Simulation summary

We ran HSE06 on neutral Ar at an interstitial site (Ar_i) in rhombohedral Al1 Au1 S2 [R-3m] (64-atom cell) and found that its computed widest gap near the Fermi level is 2.227 eV and its computed gap between filled and empty levels is 2.227 eV.

We ran HSE06 on a neutral Se vacancy (V_Se) (site 1 of 3) in orthorhombic Ca1 Se5 Sn4 [Immm] (30-atom cell) and found that its computed widest gap near the Fermi level is 0.371 eV and its computed gap between filled and empty levels is 0.371 eV.

When a Mn atom occupying a Sc lattice site (Mn_Sc) in monoclinic wolframite scandium orthoniobate (1 in 4) is calculated with PBEsol (remark: doubtful), the computed widest gap near the Fermi level is 1.097 eV. When undoped ScNbO4 (monoclinic wolframite-type, P2/c) is measured, the band gap is 4.8 eV (powder, UV-vis diffuse reflectance).

We ran HSE06 on antiferrodistortive strontium titanium oxide and found that its computed widest gap near the Fermi level is 3.456 eV and its computed gap between filled and empty levels is 3.456 eV. In the lab, it shows a band gap of 3.2 eV (single crystal, 4.2 K, spectroscopic ellipsometry).

When rhombohedral Al4 Ga2 In1 N7 [R3m] is calculated with DD-PBE0, the computed widest gap near the Fermi level is 2.857 eV and the computed gap between filled and empty levels is 2.857 eV.

We ran HSE06 on a P atom occupying a S lattice site (P_S) (5-fold site) in orthorhombic Cu1 S3 Sr1 Y1 [Cmcm] (1 in 18) and found that its computed widest gap near the Fermi level is 1.916 eV and its computed gap between filled and empty levels is 0.000 eV.

When Re at the Sn position in pyrochlore lanthanum stannate (1-in-8 replacement) is calculated with DD-r2SCANH, the computed widest gap near the Fermi level is 3.438 eV, the computed gap between filled and empty levels is 3.438 eV and the net spin moment of the cell is 3 μB. As measured, undoped La2Sn2O7 (pyrochlore, Fd-3m) has a band gap of 4.3 eV.

We ran SG4 on a Pd atom occupying a Sn lattice site (Pd_Sn) in chalcopyrite zinc tin diphosphide [I-42d] (1 in 8) and found that its computed widest gap near the Fermi level is 0.383 eV and its computed gap between filled and empty levels is 0.000 eV. Experimentally, undoped ZnSnP2 (chalcopyrite, I-42d) has a band gap of 1.45 eV.

We ran M05-2X on a vanadium atom occupying a Si lattice site (site 2 of 2) in orthorhombic silicon dioxide (SiO2) [Ibam] (1 in 12) and found that its computed widest gap near the Fermi level is 8.028 eV, its computed gap between filled and empty levels is 8.028 eV, its net spin moment of the cell is 1 μB and its largest spin moment on one atom is 0.918 μB. As measured, undoped SiO2 (phase not stated) has a band gap of 9.0 eV (300 K).

We ran r2SCAN on In5Ga2P5As2 [Imm2] and found that its computed widest gap near the Fermi level is 0.765 eV and its computed gap between filled and empty levels is 0.765 eV.

We ran r2SCAN+rVV10 on ilmenite-type ZnGeO3 [R-3] and found that its computed widest gap near the Fermi level is 3.222 eV and its computed gap between filled and empty levels is 3.222 eV.

When a Cs atom occupying a K lattice site (Cs_K) (site 1 of 2) in rhombohedral Bi1 I6 K2 Rb1 [R3] (1 in 8) is calculated with DD-RSH-CAM, the computed widest gap near the Fermi level is 4.867 eV and the computed gap between filled and empty levels is 4.867 eV.

We ran r2SCAN on a B atom occupying an Al lattice site (B_Al) in tetragonal ordered Ga0.5Al0.5Sb [I-42d] (1 in 10) and found that its computed widest gap near the Fermi level is 0.966 eV and its computed gap between filled and empty levels is 0.966 eV.

We ran HSE06 on a Ge atom occupying a B lattice site (Ge_B) in hexagonal B1 Ca3 O3 Sb1 [P6_3/mmc] (1 in 6) and found that its computed widest gap near the Fermi level is 1.873 eV, its computed gap between filled and empty levels is 0.769 eV, its net spin moment of the cell is 1 μB and its largest spin moment on one atom is 0.112 μB.

When a Hg atom occupying an Ag lattice site (Hg_Ag) in monoclinic Ag1 Au1 K2 O4 [Pm] (1 in 4) is calculated with PBE0, the computed widest gap near the Fermi level is 2.518 eV, the computed gap between filled and empty levels is 2.518 eV, the net spin moment of the cell is 1 μB and the largest spin moment on one atom is 0.254 μB.

When a neutral Cu interstitial in InGaAl2Sb4 [Amm2] (32-atom cell) is calculated with HSE06, the computed widest gap near the Fermi level is 0.722 eV and the computed gap between filled and empty levels is 0.000 eV.

When trigonal zinc telluride (ZnTe) [P-3m1] is calculated with revM06, the computed widest gap near the Fermi level is 3.492 eV and the computed gap between filled and empty levels is 3.492 eV. Experimentally, ZnTe (cubic, F-43m) has a band gap of 2.26 eV (300 K).

We ran HSE06 on a W atom occupying a Si lattice site (W_Si) in K2NiF4-type C2S [I4/mmm] (1 in 5) and found that its computed widest gap near the Fermi level is 2.849 eV, its computed gap between filled and empty levels is 1.458 eV, its net spin moment of the cell is 2 μB and its largest spin moment on one atom is 1.460 μB.

When a neutral Sc vacancy (4-fold site) in Sc5CuS8 [F-43m] (28-atom cell) is calculated with HSE06, the computed widest gap near the Fermi level is 2.149 eV and the computed gap between filled and empty levels is 0.000 eV.

When an Au atom occupying a Mg lattice site (Au_Mg) in tetragonal Ag1 In1 Mg2 Se4 [I-42m] (25% Au) is calculated with r2SCAN, the computed widest gap near the Fermi level is 0.947 eV and the computed gap between filled and empty levels is 0.000 eV.

We ran HSE06 on a sheet of ZrTi2SnSe8 and found that its computed widest gap near the Fermi level is 0.450 eV and its computed gap between filled and empty levels is 0.450 eV.

When a Cd atom occupying an Ag lattice site (Cd_Ag) (site 1 of 2) in monoclinic ordered AgTe0.5S1.5 [Cc] (1 in 12) is calculated with HSE06, the computed widest gap near the Fermi level is 1.078 eV and the computed gap between filled and empty levels is 0.000 eV.

We ran PBEsol on a neutral Sr vacancy in Sr2PAt [R-3m] (28-atom cell) and found that its computed widest gap near the Fermi level is 1.444 eV and its computed gap between filled and empty levels is 0.246 eV.

We ran r2SCAN on an As atom occupying an O lattice site (As_O) in orthorhombic Li1 O1 Rb1 [Pnma] (1 in 8) and found that its computed widest gap near the Fermi level is 1.361 eV and its computed gap between filled and empty levels is 0.430 eV.

We ran HSE06 on a Zn atom occupying a Si lattice site (Zn_Si) in stannite Cu2HgSiTe4 (1 in 4) and found that its computed widest gap near the Fermi level is 0.645 eV and its computed gap between filled and empty levels is 0.000 eV.

We ran HSE06 on a neutral Rb interstitial in Rb2CN2 [C2/m] (35-atom cell) and found that its computed widest gap near the Fermi level is 2.727 eV, its computed gap between filled and empty levels is 0.856 eV, its net spin moment of the cell is 1 μB and its largest spin moment on one atom is 0.028 μB.

When Ga substituting for In in YInO3 [Pnma] (12.5% Ga) is calculated with HSE06, the computed widest gap near the Fermi level is 4.383 eV and the computed gap between filled and empty levels is 4.383 eV. In the lab, undoped YInO3 (P63cm) shows a band gap of 3.8 eV (powder, diffuse reflectance edge).

When a S atom occupying an O lattice site (S_O) (next to 2 Pt) in orthorhombic Ca2 O4 Pt1 [Pbam] (1 in 16) is calculated with HSE06, the computed widest gap near the Fermi level is 2.546 eV and the computed gap between filled and empty levels is 2.546 eV.

We ran HSE06 on a neutral native Cd interstitial (Cd_i) in orthorhombic Ba1 Ca1 Cd1 Sb2 [Cmc2_1] (30-atom cell) and found that its computed widest gap near the Fermi level is 0.340 eV and its computed gap between filled and empty levels is 0.340 eV.

When a neutral native K interstitial (K_i) in orthorhombic Al1 Hg2 K1 S4 [I222] (32-atom cell) is calculated with r2SCAN+rVV10, the computed widest gap near the Fermi level is 1.052 eV and the computed gap between filled and empty levels is 0.000 eV.

When a neutral H interstitial in RbEuAsS3 [P21/c] (24-atom cell) is calculated with HSE06, the computed widest gap near the Fermi level is 1.653 eV, the computed gap between filled and empty levels is 0.197 eV, the net spin moment of the cell is 27 μB and the largest spin moment on one atom is 6.869 μB. Experiment gives undoped RbEuAsS3 (P21/c) a band gap of 2.0 eV.

When a Te atom occupying a Se lattice site (Te_Se) (site 5 of 6) in monoclinic ordered Mg0.5Cd0.5Se [Cm] (1 in 18) is calculated with vdW-DF-cx, the computed widest gap near the Fermi level is 1.413 eV and the computed gap between filled and empty levels is 1.413 eV.